DFT results

compound, symmetry, system, functional, result, measured
C22H12S4, P-1, -, DD-RSH-CAM+SOC, calculated lowest direct bandgap 3.109 eV, -
orthorhombic AsCdSbSi, "I212121, No. 24", -, PBE0, calculated lowest direct bandgap 1.391 eV, -
monoclinic BrC5Cl2I2N, "P21/c, No. 14", -, vdW-DF3-opt1, calculated lowest direct bandgap 2.422 eV, -
monoclinic La4O8Si, "C2/m, No. 12", -, r²SCAN, calculated lowest direct bandgap 3.224 eV, -
monoclinic As6B4GaIn, "Cm, No. 8", "-3% uniaxial deformation along [001], cell otherwise fixed", PBE0, calculated lowest direct bandgap 1.671 eV, -
monoclinic CH3Cl, "P21/c, No. 14", under 4 GPa, TASK, calculated lowest direct bandgap 6.587 eV, -
rhombohedral IOY, "R-3m, No. 166", under biaxial strain of +1.2% in the (0001) plane, rev-vdW-DF2, calculated lowest direct bandgap 2.391 eV, -
orthorhombic CO2, "Pbcn, No. 60", under 4 GPa, HISS, calculated lowest direct bandgap 9.633 eV, -
orthorhombic Cd2S2SeZn, "Cmc21, No. 36", -, GLLB-SC, calculated lowest direct bandgap 2.325 eV, -
orthorhombic GeHf2O8Si, "Pmma, No. 51", -, mBJ, calculated lowest direct bandgap 3.625 eV, -
Hf2ZrSnS8, P1, -, rev-vdW-DF2, calculated lowest direct bandgap 0.696 eV, -
Cs4K2SbP, P-6m2, "+2% uniaxial strain along [0001], other dimensions held", SCAN0, calculated lowest direct bandgap 1.528 eV, -
rhombohedral AgGaS2, "R-3m, No. 166", -, TASK, calculated lowest direct bandgap 2.518 eV, "AgGaS2 (I-42d): band gap = 2.7 eV (77 K, photoluminescence excitation)"
tetragonal BrOSb, "P4/nmm, No. 129", -, HSE06+D3, calculated lowest direct bandgap 3.110 eV; median photon energy hν for optical transitions 6.240 eV, -
monoclinic Cd4HgS4Te, "Cm, No. 8", "+1.6% (001) biaxial strain, out-of-plane dimension fixed", HSE06, calculated lowest direct bandgap 0.987 eV; mean in-plane normal stress in the tension-positive convention 1.802 GPa, -
tetragonal Pb5S2SeTe2, "I4mm, No. 107", under 2 GPa, GW (G0W0 from HSE06), calculated lowest direct bandgap 0.697 eV, -
Bi2Se2Te, R3m, +3% biaxial strain in the (0001) plane, LDA, calculated lowest direct bandgap 0.270 eV, "unstrained Bi2Se2Te (alloy, R-3m): band gap = 0.25 eV (ARPES at 10-80 K)"
monoclinic C8H7NO2, "P21, No. 4", -, r²SCAN+D4, calculated lowest direct bandgap 2.766 eV, -
orthorhombic BTe, "Fmm2, No. 42", -, vdW-DF3-opt1, calculated lowest direct bandgap 2.355 eV, -
MgPbZn2Se4, I-42m, on the lattice of MgCdZn2Se4, M05-2X, calculated lowest direct bandgap 4.586 eV, -
tetragonal CaFH, "P4/nmm, No. 129", -, B1WC, calculated lowest direct bandgap 3.649 eV, -
monoclinic Nb3S10V, "Pm, No. 6", -, HSE06+D3(BJ), calculated lowest direct bandgap 0.887 eV, -
hexagonal La2O3, -, -, HSE06, calculated lowest direct bandgap 5.435 eV, "La2O3 (C-form, Ia-3): optical gap = 5.6 eV (film, onset of strong absorption, UV absorption edge)"
tetragonal NaNbO3, "P4mm, No. 99", -, r²SCANh, calculated lowest direct bandgap 3.907 eV, "NaNbO3 (Pbcm): smallest direct gap = 4.45 eV (295 K, spectroscopic ellipsometry)"